{"compound": "Cd5Hg2Se7 (cadmium mercury selenide)", "space_group": "R3m", "method": "Stillinger-Weber (force field)", "atomic volume [Å3/atom]": 27.8}
{"compound": "bismuth triselenide", "space_group": "P31c", "system": "+2% biaxial strain in the (10-10) plane, other dimensions held", "method": "r²SCAN", "E_strain [meV/atom]": 3.443, "mean in-plane normal stress in the tension-positive convention [GPa]": 0.888}
{"compound": "BaSb3", "space_group": "P21/c", "system": "at 4 GPa", "method": "HSE", "remark": "doubtful: the cell's symmetry or starting geometry may have kept it from a lower structure", "computed VBM–CBM gap [eV]": 0.00}
{"compound": "BaCuPS4", "space_group": "I-4", "system": "+3% biaxial strain in the (001) plane", "method": "r²SCAN", "E_strain [meV/atom]": 5.631, "mean in-plane normal stress in the tension-positive convention [GPa]": 1.242}
{"compound": "Mn-Au-Cu compound MnAu9Cu2", "space_group": "P4/mmm", "system": "at 10 GPa", "method": "GGA-PBEsol", "DOS near E_F (about ±0.4 eV) [states/eV per atom]": 0.367, "DOS spin polarization near E_F [%]": -29.65, "maximum local spin moment [μ_B]": 3.876}
{"compound": "Hg4SeS", "space_group": "R-3m", "method": "MACE-MPA-0 (machine-learned potential)", "remark": "without LO-TO splitting", "highest Γ-point phonon frequency [1/cm]": 100}
{"compound": "Ti5C4 (titanium carbide)", "space_group": "I4/m", "method": "LDA", "remark": "doubtful: it includes the strain energy of another functional's geometry", "heat of formation [eV atom⁻¹]": -0.89}
{"compound": "CsLuCl2Br2", "space_group": "R3m", "system": "at 1 GPa", "method": "HSE06@PBE", "computed lowest direct band-gap energy E_dir [eV]": 5.902}
{"compound": "α-tetrathiafulvalene (C6H4S4)", "space_group": "P21/c", "method": "optB88-vdW", "computed lowest direct band-gap energy E_dir [eV]": 1.350}
{"compound": "Pd2TeSeS2", "space_group": "P1", "system": "+1% biaxial strain in the (001) plane, other dimensions held", "method": "GGA-PBEsol", "computed VBM–CBM gap [eV]": 0.00}
{"compound": "Cu4Ag3Sn3", "space_group": "P3m1", "method": "r²SCAN", "unit-cell parameter a [Å]": 4.191, "cell parameter along the c axis [Å]": 12.31, "mass density [g/cm³]": 8.282, "average nearest-neighbour interatomic distance [Å]": 2.561, "shortest Cu–neighbor distance in the first coordination shell [Å]": 2.395, "first-shell Cu bond distance (max.) [Å]": 2.769}
{"compound": "CuZnHgBSe4", "space_group": "I-4", "system": "+1% uniaxial strain along [100]", "method": "GGA-PBEsol", "remark": "doubtful: the gap is so narrow that the bands may be inverted", "electron band mass [m_e]": 0.05}
{"compound": "Ag2ZnO4 (silver zinc oxide)", "space_group": "I41/a", "method": "GGA-PBEsol", "atomic volume [Å3/atom]": 11.4}
{"compound": "BiVF6 (bismuth vanadium fluoride)", "space_group": "R-3", "method": "PBEsol+SOC", "net magnetic moment μ [Bohr magnetons per atom]": 0.25}
{"compound": "LaCoGe (lanthanum cobalt germanide)", "space_group": "P4/nmm", "system": "spins alternating (100) planes", "method": "GGA-PBEsol", "atomic volume [Å3/atom]": 19.8, "experiment": "LaCoGe (P4/nmm): volume = 20.60 Å³/atom (diffraction)"}
{"compound": "Co-Pt-Fe compound CoPt3Fe12", "space_group": "P4/mmm", "method": "GGA-PBEsol", "atomic volume [Å3/atom]": 12.2}